According to DFT (PBEsol), MoSi2-type Au2Al has a ΔEf of -0.36 eV per atom. Measurements on Au2Al (γ) find a formation enthalpy of -104.7 kJ/mol.

According to DFT (PBEsol), MoZn8 [I4/mmm] (remark: without LO-TO splitting) has a highest-frequency Γ mode without LO–TO splitting of 203 cm^-1.

At the HSE06 hybrid DFT level, CoInSi [P21/m, No. 11] shows a lowest optical phonon frequency at Γ (imaginary shown as negative) of 106.7 cm^-1.

According to DFT (PBEsol), YGa4AlN6 [P3m1] (remark: without LO-TO splitting) has a highest-frequency Γ mode without LO–TO splitting of 756 cm^-1.

At the DFT-LDA level, Cs2KMoF6 [Fm-3m, No. 225] shows a calculated E_gap of 1.48 eV.

According to SevenNet-l3i5 (machine-learned potential), RbScSe2 [R-3m, No. 166] has a G_VRH of 20.76 GPa, a Young's modulus (Voigt–Reuss–Hill average) of 52.54 GPa, an elastic constant C11 of 66.96 GPa, an elastic constant C12 of 22.79 GPa, an elastic constant C13 of 21.90 GPa and an elastic constant C33 of 68.93 GPa.

At the optB86b-vdW level, Ti3Si4C7 [R3m, No. 160] ((10-10) in-plane biaxial strain of +1%) shows a calculated E_gap of 0.74 eV.

At the DFT-LDA level, CrAl2Ga2 [Fmmm] shows a bulk modulus of 103 GPa.

According to HSE06 hybrid DFT, gamma-lead tetragermanate (remark: without LO-TO splitting) has a highest-frequency Γ mode without LO–TO splitting of 930 cm^-1.

At the DFT (PBEsol) level, SrPt3P [I4mm, No. 107] shows a lowest optical phonon frequency at Γ (imaginary shown as negative) of 87.96 cm^-1, a basal-plane resistivity due to electron-phonon scattering at 300 K of 74.50 uOhm cm, a phonon-limited resistivity along the c axis at 300 K of 40.24 uOhm cm, a λep of 0.724 and an electronic MFP λe (T = 300 K) of 2.540 nm.

At the DFT (PBEsol) level, MgCaNi2P2 [P-3m1] shows a room-temperature resistivity of 21.9 uOhm cm.

According to DFT (PBEsol), VPt [P4/mmm, No. 123] ((001) in-plane biaxial strain of -1%) has a volume per atom of 13.6 A^3/atom. Measurements on unstrained VPt (P4/mmm) find a volume of 14.08 Å³/atom (diffraction).

At the SevenNet-0 (machine-learned potential) level, yttrium disilicide [P6/mmm, No. 191] (+1.2% [1-100] uniaxial strain) shows an energy relative to the unstrained structure of -0.161 meV/atom and an applied uniaxial stress (σ > 0 for tension) of -0.205 GPa.

At the MACE-MPA-0 (machine-learned potential) level, TaNiCo4 [F-43m, No. 216] shows a G_VRH of 93.69 GPa, a Young's modulus (Voigt–Reuss–Hill average) of 250.2 GPa, an elastic constant C11 of 370.1 GPa, an elastic constant C12 of 194.4 GPa, an elastic constant C44 of 97.81 GPa and a VRH Poisson's ratio of 0.335.

At the DFT-LDA level, AlBiO3 [C2/m, No. 12] shows a volume per atom of 11.8 A^3/atom.

At the SOGGA level, CaPbScIn [F-43m] shows a density of states within about 0.2 eV of the Fermi energy of 0.728 states/eV per atom and a mean Fermi velocity ⟨vF⟩ of 4.868 10⁵ m/s.

According to r2SCAN meta-GGA, MoRh3Al2 [P4/mmm] has a density of states within about 0.2 eV of the Fermi energy of 0.348 states/eV per atom.

At the r2SCAN+D4 level, CsRb3As4H4 [P1, No. 1] shows an electron effective mass of 0.44 m₀.

According to r2SCAN meta-GGA, BeCu2SnSeS3 [P1, No. 1] (pressurized to 20 GPa) has a calculated minimum vertical band gap of 1.282 eV.

According to DFT (PBEsol), Cd2Zn2SSe3 [R3m, No. 160] has a lowest optical phonon frequency at Γ (imaginary shown as negative) of 28.12 cm^-1.

At the HSE06 hybrid DFT level, La4PdPtSi6 [C2, No. 5] shows a vL (polycrystal) of 5.212 km s⁻¹, a transverse sound velocity vt of the polycrystalline aggregate of 2.977 km s⁻¹ and a Debye temperature from elastic constants of 353.6 K.

According to r2SCAN+D4, ordered GaSe0.5S0.5 [P3m1, No. 156] ([1-100] axis strained by +1.5%, remaining dimensions unchanged) has an energy relative to the unstrained structure of 1.778 meV/atom and an applied uniaxial stress (σ > 0 for tension) of 1.626 GPa.

At the r2SCAN meta-GGA level, Ti2MnB2 [Cmmm, No. 65] shows a volume per atom of 10.4 A^3/atom.

At the r2SCAN meta-GGA level, MnP-type NiSi [Pnma] (-3% uniaxial strain along [001]) shows a room-temperature resistivity of 8.5 uOhm cm. As measured, unstrained NiSi (Pnma) has a resistivity of 14 μΩ cm.